Simulation summary

Al1 Ga1 In2 O6 (R3, No. 146), neutral indium-site vacancy (site 2 of 2), 40-atom cell by DFT (PBEsol) => computed largest E<sub>g</sub> near the Fermi energy 1.870 eV, computed occupied-unoccupied gap 0.000 eV
Mo2 S3 Se1 (P3m1, No. 156) by HSE06@PBE => computed largest E<sub>g</sub> near the Fermi energy 1.211 eV, computed occupied-unoccupied gap 1.211 eV [lab value: Mo2 S3 Se1 (alloy, P63/mmc): optical gap 1.79 eV (1 layer, photoluminescence)]
AlBNP (P-6m2), neutral B-on-P antisite, under +1.5% of biaxial strain in the (0001) plane (on the ordered crystal's own axes), 48-atom cell by hybrid DFT (HSE06) (remark: doubtful) => computed largest E<sub>g</sub> near the Fermi energy 0.611 eV
Al1 As2 Ga2 Sb1 (Imm2, No. 44) by PBE0@PBE => computed largest E<sub>g</sub> near the Fermi energy 1.738 eV, computed occupied-unoccupied gap 1.738 eV
YSc2N3 (C2/m), neutral N vacancy (next to 5 Sc and 1 Y), 24-atom cell by DFT-LDA => computed largest E<sub>g</sub> near the Fermi energy 0.240 eV, computed occupied-unoccupied gap 0.000 eV
Si4 Sn1 (Cm, No. 8) by SCAN => computed largest E<sub>g</sub> near the Fermi energy 0.258 eV, computed occupied-unoccupied gap 0.258 eV
Ba1 O6 Pb1 Ti2 (Imm2, No. 44) by PBEsol+U => computed largest E<sub>g</sub> near the Fermi energy 2.782 eV, computed occupied-unoccupied gap 2.782 eV
Zr3GeO8 (I-42m), V substituting for Zr (4-fold site), 16.7% V by LAK => computed largest E<sub>g</sub> near the Fermi energy 1.536 eV, computed occupied-unoccupied gap 1.058 eV
Li2 Mn1 N2 (P-3m1, No. 164), substitutional carbon impurity at the nitrogen site, 12.5% C by hybrid DFT (HSE06) => computed largest E<sub>g</sub> near the Fermi energy 0.928 eV, computed occupied-unoccupied gap 0.210 eV, net spin magnetisation per cell 11 μ_B, largest atomic spin magnetic moment 3.181 μ_B
LiTaO<sub>3</sub> (lithium tantalate) (Cmcm, No. 63) by HSE03 => computed largest E<sub>g</sub> near the Fermi energy 4.908 eV, computed occupied-unoccupied gap 4.908 eV [lab value: LiTaO3 (R3c): band gap 4.7 eV]
Ge1 O4 Si1 (C2, No. 5), substitutional gallium impurity at the silicon site, 1 in 6 by DFT (r2SCAN) => computed largest E<sub>g</sub> near the Fermi energy 4.385 eV, computed occupied-unoccupied gap 0.029 eV
ZrO<sub>2</sub> (zirconia) (P4<sub>2</sub>/nmc, No. 137), substitutional hafnium impurity at the zirconium site, 1 in 8 by HSE06@PBE => computed largest E<sub>g</sub> near the Fermi energy 6.128 eV, computed occupied-unoccupied gap 6.128 eV [lab value: undoped ZrO2 (tetragonal, P42/nmc): band gap 5.8 eV]